Ba2ZrRuO6 (space group P4/mmm, no. 123), cesium at the barium position, substitution level 1/8 / DFT (r2SCAN) / electronic density of states near the Fermi level (within about 0.4 eV) 0.194 states/eV per atom / spin polarisation of the electronic states near the Fermi level -67.64 % / maximum site-projected spin moment 1.359 μ_B
silver chloride (AgCl), (001) slab, around 11 angstroms thick, outermost silver swapped out for copper / PBE+D3 / EA 4.89 eV
PtNiAl3 (space group P3m1, no. 156) / r²SCAN+rVV10 (remark: doubtful: it includes the strain energy of another functional's geometry) / enthalpy of formation -0.85 eV per atom
D03 Ta3W (space group Fm-3m, no. 225) / DFT-PBEsol / electronic density of states near the Fermi level (within about 0.4 eV) 1.040 states/eV per atom
TiTaGeSi3 (space group C2, no. 5), (100) slab, film 8.5 angstroms in thickness / DFT-PBE / surface energy 1.82 J m-2
In2AsSb (space group P-4m2, no. 115), neutral indium-on-antimony antisite, supercell size: 32 atoms, reference: pure elements / DFT-PBE (remark: doubtful) / defect formation energy 1.22 eV
silica (SiO2), (010) slab, with a thickness of about 9 Å / hybrid DFT (HSE06) / computed bandgap 3.23 eV
Si3Ge (space group Imm2) / BLYP (remark: doubtful: it includes the strain energy of another functional's geometry) / enthalpy of formation 0.04 eV per atom
ZrO2 (space group P42/nmc) / hybrid DFT (HSE06) / computed bandgap 5.72 eV [measured: band gap 5.8 eV (tetragonal)]
ScGaS3 (space group P3m1, no. 156), nanosheet, thickness of 3 layers / PBE+D3(BJ) / cleavage energy 0.61 J m-2
Li2TaNbO6 (space group R3, no. 146) / DFT-PBE / enthalpy of formation -2.65 eV per atom
Pb2SnCd2S5 (space group R3m, no. 160), (11-20) slab, film 6.0 angstroms in thickness / DFT (LDA) / EA 4.64 eV
ferruccite (NaBF4) (space group Cmcm), (001) surface, 10.4 Å film / DFT-PBE / valence band maximum below the vacuum level 9.23 eV
In2Al3As2Sb3 (space group Cm, no. 8), neutral arsenic-on-indium antisite (next to 4 Sb), supercell size: 30 atoms, reference: pure elements / DFT-PBEsol / defect formation energy 1.09 eV
ZrTiInC (space group P-6m2, no. 187), vanadium at the titanium position, x_V = 25% / DFT (r2SCAN) / electronic density of states near the Fermi level (within about 0.4 eV) 0.371 states/eV per atom
Sb2SSeI2 (space group Pmn21, no. 31), silicon at the antimony position (5-fold site), substitution level 1/8 / LAK (remark: doubtful) / computed largest spacing between adjacent energy levels near the Fermi level 0.846 eV
TaVC (space group P-3m1, no. 164) / DFT (r2SCAN) / unit-cell parameter a 3.022 Å / cell parameter along the c axis 9.415 Å
CoCu2 (space group I4/mmm, no. 139), (001) slab, film 22.0 angstroms in thickness / DFT-PBEsol / surface energy 1.87 J m-2
InAlNSb (space group P3m1) / DFT (r2SCAN) / computed bandgap 0.00 eV
cobalt monophosphide (CoP) (space group Pnma, no. 62) / DFT (LDA) / computed bandgap 0.00 eV
ReSTe (space group F-43m) / PET-MAD-S 1.6 (machine-learned potential) / V/N 21.3 Å³ per atom [measured: volume 21.19 Å³/atom (diffraction)]
HfPtS4, nanosheet / PW91 / valence band maximum below the vacuum level 6.15 eV
Si3Ge2Sn (space group P3m1, no. 156), (11-20) slab, slab thickness 8.1 Å, H-passivated / DFT-PBE / valence band maximum below the vacuum level 4.60 eV
beta-LiAsSe2 / revPBE+D3(BJ) (remark: doubtful: it includes the strain energy of another functional's geometry) / enthalpy of formation -0.59 eV per atom